Computed values

[PBE] ordered PbS0.5Se0.5, isolated sheet: formation energy = -0.48 eV/atom
[r2SCAN] PtZrP2 [P4/nmm]: volume = 16.2 Å³/atom
[PBE+D3] rhombohedral I3Sb [R-3], (0001) plane strained biaxially by +3%: volume = 41.5 Å³/atom; vs lab value: unstrained I3Sb (R-3): volume 42.20 Å³/atom (diffraction)
[PBE+D3(BJ)] monoclinic SSe2 [C2], (001) plane strained biaxially by -3%: volume = 22.8 Å³/atom
[PET-OMat-S (machine-learned potential)] NaMnBi [P4/nmm], +1.5% biaxial strain in the (110) plane: volume = 27.6 Å³/atom
[PBEsol] tetragonal Pb3Se2Te [I4/mmm]: lattice constant a = 4.408 Å, lattice constant c = 18.64 Å, density = 8.321 g/cm³, mean distance to the nearest neighbour = 3.051 Å
[PET-OMAD-S (machine-learned potential)] tetragonal ordered CsPbCl1.5Br1.5 [P-4m2]: formation energy = -1.46 eV/atom
[PBEsol] NbTaC [R3m]: formation energy = -0.50 eV/atom